| Compound | Symmetry | System | Method | Remark | E_form [eV atom⁻¹] | expt. |
|---|---|---|---|---|---|---|
| HgCdSeTe | R3m | - | AM05 | - | -0.33 | - |
| ordered Cs0.5Li0.5NbO3 | No. 146 | - | DFT-LDA | doubtful: this method may have relaxed the cell to another structure than the given one | -2.89 | - |
| GeSi5 | C2/m | - | DFT-LDA | - | 0.01 | - |
| 3R-CaSi2 | R-3m | started as R-3m (form 1) | DFT-LDA | - | -0.48 | CaSi2 (6-layer polytype, R-3m): formation enthalpy -113.4 kJ/mol (powder, 298 K, Knudsen effusion mass spectrometry and microbalance) |
| ordered HgS0.25Se0.25Te0.5 | No. 111 | - | DFT (PBEsol) | - | -0.14 | - |
| Sb2FeAlO6 | C2/m | - | WC | doubtful: it includes the strain energy of another functional's geometry | -1.65 | - |
| CrMnPBi | No. 156 | - | PET-OMat-S (machine-learned potential) | - | 0.01 | - |
| LiPd4AuAl2 | No. 166 | - | DFT (PBE) | doubtful: it includes the strain energy of another functional's geometry | -0.66 | - |
| TaCrRu2N4 | No. 156 | - | SevenNet-l3i5 (machine-learned potential) | - | -0.06 | - |
| TiFeO3 | No. 63 | - | DFT (PBE) | doubtful: it includes the strain energy of another functional's geometry | -2.08 | TiFeO3 (ilmenite, R-3): formation enthalpy -1231.3 kJ/mol (298 K) |
| wurtzite boron arsenide | - | - | WC | - | -0.01 | - |
| CaPbZr2O6 | No. 123 | - | DFT (PBEsol) | - | -2.89 | - |
| Ga4AlNP4 | No. 160 | - | r2SCAN meta-GGA | - | -0.49 | - |
| In2NP | No. 166 | - | DFT (PBEsol) | - | 0.21 | - |
| ordered InP0.5Sb0.5 | No. 156 | - | MACE-MPA-0 (machine-learned potential) | - | -0.13 | - |
| ordered Sn0.5Ge0.5S1.5Se0.5 | No. 1 | - | rSCAN | - | -0.40 | - |